PrCo2Ga (Pmma): calculated and measured properties

Volume: calculated: r2SCAN 18.03 Å³/atom | experiment: 17.41 Å³/atom (diffraction)